DFT results

At the r2SCAN level, NbPbS3 (Pma2, No. 28) shows an enthalpy of formation of -0.96 eV atom⁻¹.
At the r2SCAN+rVV10 level, NbRbB2O6 (Pmn21, No. 31) shows an enthalpy of formation of -2.73 eV atom⁻¹.
At the r2SCAN level, CrPtO4 (I41md, No. 109) shows an enthalpy of formation of -1.41 eV atom⁻¹.
At the r2SCAN level, Sn2LiCs (Fd-3m, No. 227) shows an enthalpy of formation of -0.37 eV atom⁻¹.
At the optB86b-vdW level, ErBr3 (R-3) shows an enthalpy of formation of -1.90 eV atom⁻¹. As measured, it has a formation enthalpy of -835.9 kJ/mol, or -2.166 eV/atom (powder, 298.15 K, solution calorimetry in HCl).
According to PBE, Mn2CuCsS3 (Fmmm, No. 69) has an enthalpy of formation of -0.78 eV atom⁻¹.
According to r2SCAN, In9Ni2K (P6/mmm, No. 191) has an enthalpy of formation of -0.20 eV atom⁻¹.
According to r2SCAN+U, NbFeCa2O6 (R3, No. 146) has an enthalpy of formation of -2.92 eV atom⁻¹.
At the r2SCAN level, Pt3Y2Ge (P63/mmc, No. 194) shows an enthalpy of formation of -1.14 eV atom⁻¹.
At the r2SCAN level, PdK2As2 (Cmcm, No. 63) shows an enthalpy of formation of -0.44 eV atom⁻¹.
At the r2SCAN+U level, cobalt tetrafluoride (Cmce, No. 64) shows an enthalpy of formation of -1.68 eV atom⁻¹.
At the r2SCAN level, WFe4NiAl4 (Pmmn) shows an enthalpy of formation of -0.25 eV atom⁻¹.
At the r2SCAN level, arsenopyrite-type FeAsSe shows an enthalpy of formation of -0.20 eV atom⁻¹.
According to PBE, AlCsGeO4 (P31c, No. 159) has an enthalpy of formation of -2.23 eV atom⁻¹.
At the r2SCAN+rVV10 level, LuTlS2 (R-3m, No. 166) shows an enthalpy of formation of -1.70 eV atom⁻¹.
According to r2SCAN, MoLiS2 (P-1, No. 2) has an enthalpy of formation of -1.14 eV atom⁻¹.